Computed values

DFT-LDA gives CrPt5 (P4/mmm) ((001) biaxial strain, ε = +0.5%) a net magnetic moment μ of 0.00 μB/atom. BEEF-vdW predicts that Mn2AuCuN (P4/mmm) has a net magnetic moment μ of 0.00 μB/atom. DFT (PBEsol) gives PtPdNi2 (R-3m) (spin-polarized, FM) a net magnetic moment μ of 0.41 μB/atom. DFT (r2SCAN) predicts that UPTe (I4/mmm) has a net magnetic moment μ of 0.65 μB/atom. In experiments on UPTe (I4/mmm), the saturation moment per atom is 0.4567 μB (5 K, spontaneous moment from easy-axis magnetisation).